Calculated properties

- fluorite-type AuIn₂: revTPSS volume 23 Å³ per atom [measured: volume 22.91 Å³/atom (diffraction)]
- CuBSSe [Cc]: DFT-PBEsol mean electron mass 0.43 electron masses
- MgY₂Zn intermetallic [Fm3̄m]: DFT-r2SCAN calculated band gap 0.0 eV
- full-Heusler MnCo₂Sn: SevenNet-l3i5 (machine-learned potential) volume 13 Å³ per atom [measured: volume 13.57 Å³/atom (diffraction)]
- V₃Cu₂ intermetallic [I4/mmm], under 3 GPa: DFT-r2SCAN change in volume -1.534 %
- HfIrCo4 [F-43m]: TM density of states within about 0.2 eV of the Fermi level 1.118 states/eV per atom, spin polarisation near the Fermi level -59.12 %, largest spin moment on one atom 1.559 μB
- MgCdHg3S5 [R3m], -4.5% biaxial strain in the (10-10) plane: PET-MAD-S 1.6 (machine-learned potential) volume 24 Å³ per atom
- SiGe [P-6m2], +1% biaxial strain in the (0001) plane, other dimensions held: PBE0-1/3 calculated smallest direct gap 2.130 eV
- Ti₂VMo₂ intermetallic [R3̄m]: DFT-r2SCAN resistivity at 300 K 56 μΩ cm
- CaZrGe₂O₇ [C2]: DFT-PBEsol static permittivity 17
- Cs2CaCd2S4 [C2/m]: DFT-PBEsol transverse speed of sound in a polycrystal 1.948 km/s, elastic Debye temperature 212.4 K
- Ag₂Al₂Se₃S [C2]: SCAN (remark: doubtful) hole mass (harmonic mean over directions) 0.575 m_e